{"formula": "Gd3As2Te", "sg": "C2/m", "case": "temperature: 300", "xc": "Boltzmann equation in r2SCAN", "r2SCAN Boltzmann-equation mean phonon linewidth relative to frequency at 300 K [%]": 0.68, "off-diagonal fraction κOD/κL at 300 K (BTE, r2SCAN) [%]": 1.77}
{"formula": "Lu2CaO4", "sg": "Pnma", "xc": "DFT (r2SCAN)", "magnetic moment [μB per atom]": 0.00}
{"formula": "Mo2CrLiO8", "sg": "P-1", "xc": "r2SCAN+U", "remark": "without LO-TO splitting", "highest phonon wavenumber at q = 0 (without LO–TO splitting) [1/cm]": 993}
{"formula": "SnCdGeAsP", "sg": "P1", "xc": "hybrid DFT (HSE06)", "ΔHf [eV atom⁻¹]": -0.04}
{"formula": "wittichenite (Cu3BiS3)", "xc": "DFT (r2SCAN)", "V/N [Å³ per atom]": 19.2, "measured": "volume 19.26 Å³/atom (diffraction)"}
{"formula": "ordoñezite (zinc antimonate)", "xc": "DFT (r2SCAN)", "static k value": 11.8}
{"formula": "GaIrY2", "sg": "P2_1/m", "xc": "DFT (r2SCAN)", "shear modulus μ [GPa]": 21, "Young's modulus [GPa]": 59}
{"formula": "bcc cobalt metal", "xc": "Meep, on r2SCAN", "polarization extinction ratio (PER) of the wire grid at 365 nm [dB]": 33.8, "365 nm transmittance as a wire-grid polarizer [%]": 69}
{"formula": "orthorhombic LaScO3", "sg": "Pnma", "case": "gap: HSE06, wavelength: 589, thickness: 500", "xc": "r2SCAN with independent particles and HSE06's gap, at long wavelengths", "zero-frequency IPA refractive index n(0)": 2.041, "Δn(ω→0) in the IPA": 0.035, "measured": "LaScO3 (Pnma): refractive index 2.15 (film, ellipsometry at 400 nm)"}
{"formula": "Al2Cu3Sc", "sg": "P-3m1", "xc": "DFT (r2SCAN)", "shear modulus μ [GPa]": 54, "Young's modulus [GPa]": 139}
{"formula": "Ti5ON4", "sg": "Immm", "xc": "DFT (r2SCAN)", "ΔHf [eV atom⁻¹]": -2.08}
{"formula": "Cs6KPt", "sg": "C2/c", "xc": "DFT (r2SCAN)", "B0 [GPa]": 2}
{"formula": "pyrite-type PbO2", "sg": "Pa-3", "xc": "DFT (r2SCAN)", "B0 [GPa]": 161, "measured": "PbO2 (III): bulk modulus 223 GPa"}
{"formula": "(151) Hg2YTe surface", "sg": "Cmcm", "xc": "r2SCAN+rVV10", "specific surface energy [J/m²]": 0.73}
{"formula": "In7Y", "sg": "Fm-3m", "xc": "DFT (r2SCAN)", "ΔHf [eV atom⁻¹]": -0.22}
{"formula": "Ir2Ca2Si", "sg": "C2/c", "xc": "r2SCAN+rVV10", "V/N [Å³ per atom]": 20.0, "measured": "volume 20.21 Å³/atom (diffraction)"}
{"formula": "Cu2Ni5Nb", "sg": "I4/mmm", "case": "start: r²SCAN", "xc": "G₀W₀@r2SCAN", "inelastic lifetime τ of 2 eV electrons in the G0W0 approximation [fs]": 3.7, "electron λ_inel (2 eV, G₀W₀) [nm]": 1.5, "τh at 2 eV (G₀W₀) [fs]": 2.6, "inelastic scattering length of holes at 2 eV in the G0W0 approximation [nm]": 0.4, "electron λ_inel (5 eV, G₀W₀) [nm]": 1.3}
{"formula": "NiSc2Si", "sg": "P2_1/m", "xc": "DFT (r2SCAN)", "magnetic moment [μB per atom]": 0.00}
{"formula": "Li5Mg2Ag5", "sg": "C2/m", "xc": "DFT (r2SCAN)", "shear modulus μ [GPa]": 20, "Young's modulus [GPa]": 53}
{"formula": "SiTeS", "sg": "P21/c", "xc": "r2SCAN+rVV10", "κph,a (300 K, r2SCAN BTE) [W/m-K]": 1.02, "Λ50 at 300 K (phonon BTE, r2SCAN) [nm]": 22.7, "four-phonon contribution to the total scattering rate of heat-carrying phonons at 300 K (BTE, r2SCAN) [%]": 15.8, "largest principal value of the r2SCAN BTE lattice thermal conductivity tensor at 300 K [W/m-K]": 3.21}
{"formula": "TlMg2", "sg": "P-62m", "xc": "the Boltzmann equation for a metal (r2SCAN, scaled by Ziman's formula, with PBEsol's spin-orbit correction)", "electrical resistivity due to phonon scattering at 77 K in the Ziman approximation, using r2SCAN with any correction for spin-orbit interaction [uOhm cm]": 5.56}
{"formula": "CuBeGaSe3", "sg": "Cc", "xc": "DFT (r2SCAN)", "optical dielectric constant calculated with r2SCAN": 7.66}
{"formula": "ErNa3I6", "sg": "C2", "xc": "r2SCAN+rVV10", "ΔHf [eV atom⁻¹]": -1.51}
{"formula": "ZnNi3B2", "sg": "C2/m", "xc": "DFT (r2SCAN)", "magnetic moment [μB per atom]": 0.00}